Computed values

formula	symmetry	system	method	result	measured
Al₃SbI₆	P2₁, No. 4	-	r2SCAN+rVV10	net moment 0.0 μB per atom	-
PbHg₆Cd₁₁Se₆S₁₂	P1, No. 1	(101) face	r2SCAN+rVV10	surface energy 0.4 J/m²	-
Pb₃V₂O₉	P2₁/m, No. 11	-	r2SCAN+U	shear modulus 23 GPa; Young's modulus 61 GPa	-
Cu₂As₂TeSe	Pmn2₁, No. 31	-	DFT-r2SCAN	energy of formation -0.1 eV per atom	-
Pm₂Mo₃O₁₂	C2/c, No. 15	-	DFT-HSE06	density 5.20 g/cm³; energy above competing phases 22 meV/atom	-
Li₂Ca₂MgSn₂Te₆	R-3m, No. 166	hydrogen interstitial defect	the study of a defect (r2SCAN, against HSE06's band edges)	defect's formation energy in mid-gap, under the growth that favours it 1.48 eV	-
Sr2CoN2	I4/mmm	-	DFT-r2SCAN	shear modulus 42 GPa; Young's modulus 106 GPa	-
LiYH₄	P2/c, No. 13	-	DFT-r2SCAN	volume 11 Å³ per atom	-
ZnAuF7	Imma	-	r2SCAN+rVV10	calculated band gap 1.6 eV	-
NiSi3P4	I-42m	-	DFT-r2SCAN	net moment 0.0 μB per atom	-
Ru2GaGe	P4/mmm	-	DFT-r2SCAN	volume 13 Å³ per atom	-
Ti₅Ge₄	Pnma, No. 62	(031) face	DFT-PBEsol	work function 4.2 eV	-
BaSi2O5	Pnma	-	DFT-HSE06	calculated least direct gap 6.84 eV	-
Sr9B8O2N12S5	C2	-	r2SCAN+rVV10	bulk modulus 58 GPa	-
Na₂Li₂Ru₇Ga₂Al₆	P4/nmm, No. 129	spin-paired calculation	r2SCAN+rVV10	density 5.61 g/cm³; cohesive energy 4.75 eV/atom; states at Fermi level 0.644 per eV per atom	-
Ca₄WO₇	P2₁, No. 4	(101) face	DFT-r2SCAN	surface energy 1.2 J/m²	-
Fe₂AlB₂ MAB phase	-	-	DFT-r2SCAN	largest atomic moment 1.56 μB; magnetisation 0.77 T; size of the spin polarisation at Fermi level 77 %; lead of parallel spins over the best other order 14 meV per magnetic atom	ordered moment 1.22 μB (for Fe, 5 K, SQUID saturation magnetization per Fe atom), saturation moment per atom 0.48 μB (2 K, saturation magnetisation)
Al2BN3	Cmc21	-	DFT-r2SCAN	energy of formation -1.4 eV per atom	-
BaAu₄In₄	P4₂/nmc, No. 137	-	DFT-r2SCAN	net moment 0.0 μB per atom	-
CuTh2N3	Immm	-	DFT-r2SCAN	shear modulus 77 GPa; Young's modulus 201 GPa	-
CsTa₁₃GaBi₄	P2/m, No. 10	-	DFT-r2SCAN	net moment 0.0 μB per atom	-
Mg₂V₅B₁₂	R-3m, No. 166	-	DFT-PBEsol	energy of formation -0.6 eV per atom	-
Sr2Ca6Y4Hf17Al5Te12	I4/mmm	-	DFT-r2SCAN	density 7.62 g/cm³; energy above competing phases 57 meV/atom; cohesive energy 5.05 eV/atom; states at Fermi level 0.51 per eV per atom	-
Ti₂IrAg₂	I4/mmm, No. 139	-	DFT-r2SCAN	density 10.25 g/cm³; energy above competing phases 101 meV/atom; cohesive energy 4.81 eV/atom; states at Fermi level 0.69 per eV per atom	-
Pd₈CuAg₅Hg₂	P4/mmm, No. 123	-	DFT-r2SCAN	volume 16 Å³ per atom	-
ScGa3	P63/mmc	(10-10) surface	DFT-r2SCAN	work function 3.6 eV	-
LiTiWSbO8	P-421m	-	DFT-r2SCAN	density 6.15 g/cm³; energy above competing phases 16 meV/atom; cohesive energy 5.65 eV/atom	-
Zr2Ni3Si	P63/mmc	-	DFT-r2SCAN	shear modulus 91 GPa; Young's modulus 233 GPa	-
K₃AgMg₄(PO₄)₄·4H₂O	P1, No. 1	-	DFT-r2SCAN	hole self-trapping energy 1.41 eV; depth of the self-trapped hole's level 2.89 eV	-
Ag₂CuSbS₄	I-42m, No. 121	-	DFT-r2SCAN	bulk modulus 61 GPa	-
Ba₃NbVO₇(O₂)	P1, No. 1	-	DFT-r2SCAN	hole self-trapping energy 1.20 eV; depth of the self-trapped hole's level 2.50 eV	-
CsTa₇Mo₂N₁₀	P-6m2, No. 187	-	r2SCAN+rVV10	energy of formation -1.1 eV per atom	-